ScIn (No. 221) / r2SCAN / volume 22.3 Å³ per atom
CsNaCa₂Re₂O₁₀ (No. 129) / r2SCAN / volume 17.9 Å³ per atom
CuTe (No. 164) / r2SCAN / volume 24.7 Å³ per atom [measured: CuTe (Pmmn): volume 21.37 Å³/atom (diffraction)]
Sr2Ca3Si2N6 (C2/c) / r2SCAN / volume 15.1 Å³ per atom
Mg₂₇Cd₈PoTe₃₆ (No. 6) / HSEsol / volume 33.5 Å³ per atom
RuOsSi₄ (No. 64) / r2SCAN / volume 14.0 Å³ per atom
Na₈Zr₁₈N₂₇ (No. 164) / r2SCAN / volume 13.2 Å³ per atom
Ac₄PoTe₅ (No. 14) / r²SCAN+rVV10 / volume 37.9 Å³ per atom
Cr₂TiO₈ (No. 12) / r²SCAN+rVV10 / volume 13.1 Å³ per atom
1T-VS₂ / r²SCAN+rVV10 / volume 17.6 Å³ per atom
Sc₅Sb₂Te₂ (No. 64) / r²SCAN+rVV10 / volume 23.4 Å³ per atom
Ta₂₀Si₁₃ (No. 15) / PBEsol / volume 15.6 Å³ per atom
KLuZrO₄ (No. 113) / r2SCAN / volume 14.9 Å³ per atom
Sc₄Co₃Cd₃ (No. 123) / r2SCAN / volume 17.9 Å³ per atom
PaFe2Ga2C (P4/mmm) / r2SCAN / volume 14.1 Å³ per atom
Sn₄B₂O₁₁ (No. 3) / r2SCAN / volume 11.5 Å³ per atom